First-principles data

Q: What does DFT-PBEsol give for ZnTe (space group F-43m)?
A: The lattice parameter along the a axis is 6.065 angstrom, the ρ is 5.747 g/cm3, the average nearest-neighbor distance ⟨d_NN⟩ is 2.626 angstrom and the shortest interatomic contact is 2.626 angstrom.
In the lab, ZnTe (F-43m) shows a = 6.104 Å (300 K) and a density of 5.51 g/cm³ (cubic, 298 K).

Q: What does DFT-PBEsol give for NaTl-type LiCd?
A: The lattice parameter along the a axis is 6.594 angstrom, the ρ is 5.530 g/cm3, the average nearest-neighbor distance ⟨d_NN⟩ is 2.855 angstrom and the shortest interatomic contact is 2.855 angstrom.
When it is measured, a = 6.701 Å (NaTl type (B32)).

Q: What does DFT (r2SCAN) give for Bi2GeO5 (space group Cmc21)?
A: The lattice parameter along the a axis is 15.73 angstrom, the b lattice parameter is 5.516 angstrom and the c lattice constant is 5.401 angstrom.
Experiment gives it a = 15.667, b = 5.493, c = 5.376 Å (diffraction, on the paper's own axes).

Q: What does DFT (r2SCAN) give for W substituting for Nb in NbP (space group I41md) (1 in 18)?
A: The lattice parameter along the a axis is 3.327 angstrom, the c lattice constant is 11.45 angstrom, the average nearest-neighbor distance at the 6-coordinate dopant site is 2.506 angstrom and the atomic volume change ΔΩ/Ω_0 is -0.565 %.

Task: estimate the DFT-PBEsol result for Hf_{Y} in LaYAl2O6 (space group R32) (1 in 4).
Answer: lattice parameter along the a axis 5.292 angstrom, c lattice constant 12.88 angstrom, average nearest-neighbor distance at the 3-coordinate dopant site 2.144 angstrom and atomic volume change ΔΩ/Ω_0 -0.478 %

Task: estimate the DFT (r2SCAN) result for zinc-blende AlP (space group F-43m).
Answer: lattice parameter along the a axis 5.473 angstrom
Experiment gives it a = 5.463 Å (zincblende, 300 K).

Task: estimate the DFT-PBEsol result for Al_{Mg} in MgZnO2 (space group Pmn21) (under +2% of biaxial strain in the (001) plane ({0001} on the underlying hexagonal axes), 25% Al).
Answer: lattice parameter along the a axis 3.334 angstrom, b lattice parameter 5.719 angstrom, c lattice constant 5.074 angstrom, average nearest-neighbor distance at the 4-coordinate dopant site 1.822 angstrom and atomic volume change ΔΩ/Ω_0 0.786 %

Task: estimate the PBE+D3(BJ) result for Si substituting for Bi in BiSbTe3 (space group R3m) (1 in 7).
Answer: lattice parameter along the a axis 4.291 angstrom, c lattice constant 30.15 angstrom, average nearest-neighbor distance at the 6-coordinate dopant site 3.017 angstrom and atomic volume change ΔΩ/Ω_0 -1.338 %

Task: estimate the DFT-PBE result for rhombohedral Bi.
Answer: lattice parameter along the a axis 4.589 angstrom and c lattice constant 12.12 angstrom
As measured, it has a = 4.546 Å (rhombohedral).

Q: What does DFT-PBE give for Pd substituting for Pt (next to 5 In and 3 Mg) in MgPt2In3 (space group R3m) (1 in 8)?
A: The lattice parameter along the a axis is 4.549 angstrom, the c lattice constant is 22.24 angstrom, the average nearest-neighbor distance at the 8-coordinate dopant site is 2.779 angstrom and the atomic volume change ΔΩ/Ω_0 is 0.049 %.

Task: estimate the DFT-PBEsol result for PdInSn2 (space group P-3m1).
Answer: lattice parameter along the a axis 4.485 angstrom, c lattice constant 5.434 angstrom, ρ 8.047 g/cm3, average nearest-neighbor distance ⟨d_NN⟩ 2.750 angstrom and shortest interatomic contact 2.717 angstrom

Task: estimate the DFT-PBE result for orthorhombic Mo2C.
Answer: lattice parameter along the a axis 4.751 angstrom, b lattice parameter 6.060 angstrom, c lattice constant 5.221 angstrom, ρ 9.010 g/cm3, average nearest-neighbor distance ⟨d_NN⟩ 2.102 angstrom and shortest interatomic contact 2.102 angstrom
In experiments on it, a = 4.737, b = 6.032, c = 5.202 Å (powder XRD, on the paper's own axes) and the density is 9.06 g/cm³ (orthorhombic, X-ray density).

Task: estimate the DFT-PBEsol result for SrCdSbF (space group P4/nmm).
Answer: lattice parameter along the a axis 4.421 angstrom, c lattice constant 9.367 angstrom, ρ 6.182 g/cm3, average nearest-neighbor distance ⟨d_NN⟩ 2.710 angstrom and shortest interatomic contact 2.528 angstrom

Q: What does DFT-PBE give for Hf substituting for Zr in B33 ZrNi (space group Cmcm) (1 in 12)?
A: The lattice parameter along the a axis is 3.303 angstrom, the b lattice parameter is 9.965 angstrom, the c lattice constant is 4.072 angstrom, the average nearest-neighbor distance at the 7-coordinate dopant site is 2.706 angstrom and the atomic volume change ΔΩ/Ω_0 is -0.280 %.

Q: What does DFT-PBEsol give for Li5In4 (space group P-3m1)?
A: The lattice parameter along the a axis is 4.712 angstrom, the c lattice constant is 8.774 angstrom, the ρ is 4.863 g/cm3, the average nearest-neighbor distance ⟨d_NN⟩ is 2.856 angstrom and the shortest interatomic contact is 2.816 angstrom.

Q: What does DFT-PBEsol give for delafossite AgInO2?
A: The lattice parameter along the a axis is 3.283 angstrom, the c lattice constant is 18.81 angstrom, the ρ is 7.225 g/cm3, the average nearest-neighbor distance ⟨d_NN⟩ is 2.091 angstrom and the mean nearest-neighbour (NN) distance of indium for a coordination number of 6 is 2.179 angstrom.
In the lab, it shows a = 3.276, c = 18.875 Å (3-layer polytype, powder X-ray diffraction).

Task: estimate the DFT-PBE result for a (110) film of NiFe (about 9 Å thick ({100} on the underlying cubic axes)).
Answer: lattice parameter along the a axis 3.555 angstrom, b lattice parameter 3.576 angstrom, average nearest-neighbor distance ⟨d_NN⟩ 2.478 angstrom and vertical distance between the top and bottom atoms 7.058 angstrom

Task: estimate the DFT-PBEsol result for α-MoGe2.
Answer: lattice parameter along the a axis 6.324 angstrom, b lattice parameter 3.436 angstrom, c lattice constant 8.553 angstrom, ρ 8.621 g/cm3, average nearest-neighbor distance ⟨d_NN⟩ 2.578 angstrom and shortest interatomic contact 2.529 angstrom
Experimentally, it has a = 6.343, b = 3.451, c = 8.582 Å (diffraction, on the paper's own axes). Experimentally, MoGe2 (β, MoSi2 type, I4/mmm) has a density of 8.91 g/cm³ (calculated from X-ray cell).

Task: estimate the DFT-PBEsol result for Al_{Sn} in cubic Mg2Sn (1 in 8).
Answer: lattice parameter along the a axis 6.725 angstrom, average nearest-neighbor distance at the 8-coordinate dopant site 2.835 angstrom and atomic volume change ΔΩ/Ω_0 -0.729 %

Task: estimate the DFT-PBE result for IrNiSi2 (space group Pmn21).
Answer: lattice parameter along the a axis 3.477 angstrom, b lattice parameter 5.265 angstrom, c lattice constant 5.916 angstrom, ρ 9.417 g/cm3, average nearest-neighbor distance ⟨d_NN⟩ 2.368 angstrom and shortest interatomic contact 2.361 angstrom

Q: What does DFT (r2SCAN) give for Al_{Si} (site 2 of 4) in Zr3TiSi4 (space group Pm) (1 in 16)?
A: The lattice parameter along the a axis is 5.267 angstrom, the b lattice parameter is 3.761 angstrom, the c lattice constant is 6.913 angstrom, the average nearest-neighbor distance at the 9-coordinate dopant site is 2.727 angstrom and the atomic volume change ΔΩ/Ω_0 is 0.742 %.

Task: estimate the DFT (r2SCAN) result for C_{N} in Ca2N (space group R-3m) (8.33% C).
Answer: lattice parameter along the a axis 3.626 angstrom, c lattice constant 19.39 angstrom, average nearest-neighbor distance at the 6-coordinate dopant site 2.480 angstrom and atomic volume change ΔΩ/Ω_0 1.734 %

Task: estimate the DFT-PBE result for Cd3Se2Te (space group P3m1).
Answer: lattice parameter along the a axis 4.485 angstrom, c lattice constant 10.98 angstrom, ρ 5.405 g/cm3, average nearest-neighbor distance ⟨d_NN⟩ 2.711 angstrom and shortest interatomic contact 2.678 angstrom

Task: estimate the DFT (r2SCAN) result for Ge7Si5 (space group Cm).
Answer: lattice parameter along the a axis 14.62 angstrom, b lattice parameter 3.924 angstrom, c lattice constant 9.380 angstrom and cell angle beta (conventional cell) 106.1 deg

Task: estimate the DFT-PBEsol result for ZrTiN2 (space group P2/m).
Answer: lattice parameter along the a axis 5.377 angstrom, b lattice parameter 3.108 angstrom and c lattice constant 10.29 angstrom

Task: estimate the DFT-PBEsol result for Ba2Ge (space group Pnma).
Answer: lattice parameter along the a axis 8.356 angstrom, b lattice parameter 5.338 angstrom and c lattice constant 10.05 angstrom
As measured, Ba2Ge (Pnma) has a = 8.38, b = 5.48, c = 10.04 Å (diffraction, on the paper's own axes).

Task: estimate the r2SCAN+D3(BJ) result for Bi3SbTe6 (space group Pm).
Answer: lattice parameter along the a axis 7.565 angstrom, b lattice parameter 4.363 angstrom, c lattice constant 10.74 angstrom, ρ 7.294 g/cm3, average nearest-neighbor distance ⟨d_NN⟩ 3.059 angstrom and cell angle beta (conventional cell) 103.5 deg

Task: estimate the DFT-PBEsol result for C substituting for N (site 5 of 8) in YScIn2N4 (space group Pm) (6.25% C).
Answer: lattice parameter along the a axis 5.724 angstrom, b lattice parameter 3.327 angstrom, c lattice constant 10.85 angstrom, average nearest-neighbor distance at the 6-coordinate dopant site 2.336 angstrom and atomic volume change ΔΩ/Ω_0 0.707 %

Q: What does r2SCAN+rVV10 give for graphite (C) (space group P63/mmc)?
A: The lattice parameter along the a axis is 2.457 angstrom, the c lattice constant is 6.672 angstrom, the ρ is 2.287 g/cm3, the average nearest-neighbor distance ⟨d_NN⟩ is 1.419 angstrom and the avg. interlayer spacing is 3.336 angstrom.
Experimentally, C (P63/mmc) has a = 2.46, c = 6.7 Å (hexagonal) and a density of 3.51 g/cm³ (lonsdaleite).

Task: estimate the r2SCAN+rVV10 result for AlGa2N3 (space group Fmm2).
Answer: lattice parameter along the a axis 5.677 angstrom, b lattice parameter 9.845 angstrom, c lattice constant 5.325 angstrom, ρ 4.651 g/cm3, average nearest-neighbor distance ⟨d_NN⟩ 1.818 angstrom and avg. interlayer spacing 2.839 angstrom

Q: What does DFT-PBE give for Si-I?
A: The lattice parameter along the a axis is 5.469 angstrom, the ρ is 2.281 g/cm3, the average nearest-neighbor distance ⟨d_NN⟩ is 2.368 angstrom and the minimum interatomic distance excluding H atoms is 2.368 angstrom.
When it is measured, a = 5.43 Å (298 K) and the density is 2.33 g/cm³ (diamond type).

Q: What does DFT-PBE give for N_{O} (site 2 of 3) in Al2O3 (space group R3m) (under -2% of biaxial strain in the (0001) plane, 4.76% N)?
A: The lattice parameter along the a axis is 2.980 angstrom, the c lattice constant is 17.88 angstrom, the average nearest-neighbor distance at the 4-coordinate dopant site is 2.075 angstrom and the atomic volume change ΔΩ/Ω_0 is 1.279 %.